Calculated properties

TiSiO₄ in F4̄3m, cubic by rSCAN -> mean electron effective mass 4.18 m_e
BaAg2ZrTe4 in Cmm2, at 4 GPa by DFT (PBEsol) -> mean electron effective mass 0.32 m_e
Cs₂CuBiF₆ in Fm3̄m, cubic by DFT-LDA -> mean electron effective mass 0.93 m_e
Ga₄Al₂SbPAs₄ in C2, monoclinic, (001) in-plane biaxial strain of +1% by DFT-LDA -> mean electron effective mass 0.04 m_e
Ba₂ZrTiO₆ in P4/mmm, tetragonal, under biaxial strain of +1.5% in the (001) plane, other dimensions fixed by DFT (PBE) -> mean electron effective mass 0.68 m_e
α-B, shear strain of +2.4% between the [11̄00] and [0001] directions by DFT (PBEsol) (remark: doubtful) -> mean electron effective mass 0.70 m_e; vs expt.: unstrained B (β-rhombohedral, R-3m): electron mass 4.5 m_e
Sr₃Ti₂HfO₉ in P4/mmm, tetragonal, (001) in-plane biaxial strain of +0.75% by DFT (PBE) -> mean electron effective mass 0.66 m_e
SnSi₂O₆ in C222, orthorhombic, (100) in-plane biaxial strain of -1.5% by PW91 -> mean electron effective mass 0.73 m_e
beta-Sn₃N₄ in P6₃/m, hexagonal by r2SCAN meta-GGA -> mean electron effective mass 0.11 m_e
Ge8SSe7 in Cm, -2.25% uniaxial strain along [010], other dimensions held by DFT-LDA -> mean electron effective mass 0.23 m_e
Al₄PAsSb₂ in Cm, monoclinic, (100) in-plane biaxial strain of +2% by PBE+D3(BJ) -> mean electron effective mass 0.12 m_e
KLaPdO₃ in C2/m, monoclinic, (010) in-plane biaxial strain of -0.8% by DFT (PBE) (remark: doubtful) -> mean electron effective mass 0.45 m_e
AgZn2GaS4 in Pmn21, on the lattice of AgCd2GaS4 by r2SCAN meta-GGA -> mean electron effective mass 0.17 m_e
corundum-type Ga₂O₃, uniaxially strained by -1% along [0001] by r2SCAN meta-GGA -> mean electron effective mass 0.25 m_e; vs expt.: Ga2O3 (alpha (corundum, rhombohedral), R-3c): electron mass 0.297 m_e (film, in the basal plane, infrared ellipsometry)
In₃GaP₄ in Cm, monoclinic, under biaxial strain of +1% in the (100) plane, other dimensions fixed by DFT (PBE) -> mean electron effective mass 0.05 m_e
Bi₂S₂Te in I4₁md, tetragonal by GLLB-SC -> mean electron effective mass 0.93 m_e